First-principles data

compound & symmetry & system & functional & result & expt. \\
\hline
InSn(010) surface & C2/m, no. 12 & t$_{film}$ = 11.8 Å & GGA-PBE & vacuum work function 3.81 eV & - \\
TaCuAl & Amm2 & - & GGA-PBEsol & density of states within about 0.4 eV of the Fermi energy 0.569 states/eV per atom & - \\
FeCoNi & I4mm & - & EAM (force field) & B$_0$ 155 GPa & FeCoNi (alloy, Fm-3m): bulk modulus = 177 GPa (from single-crystal sound velocities) \\
Zn2InAl3O8 & P1 & neutral Al vacancy (site 1 of 3), 28-atom cell & GGA-PBE & total magnetic moment per cell 3 Bohr magnetons; highest spin magnetic moment among all atomic sites 0.448 Bohr magnetons & - \\
wurtzite AlN(11-20) surface & - & t$_{film}$ = 4.7 Å & AM05 & surface energy per unit area 2.60 J m-2 & - \\
half-Heusler FeTiSb(110) surface & - & t$_{film}$ = 8.3 Å & GGA-PBEsol & mean nearest-neighbour (NN) spacing 2.416 angstrom; film thickness measured between the outermost atomic centers 6.312 angstrom; shortest interatomic distance d$_{min}$ 2.264 angstrom & - \\
AlF3 & - & sheet & PW91 & IP 10.77 eV & - \\
Au$_3$Na$_2$ & - & thin (100)-oriented layer, ≈7 Å thick, Au → Ag substitution at the outermost Au sites & GGA-PBE & mean nearest-neighbour (NN) spacing 2.842 angstrom; thickness between the outermost atoms 4.786 angstrom; shortest interatomic distance between a substituted site and the remainder of the film 2.771 angstrom & - \\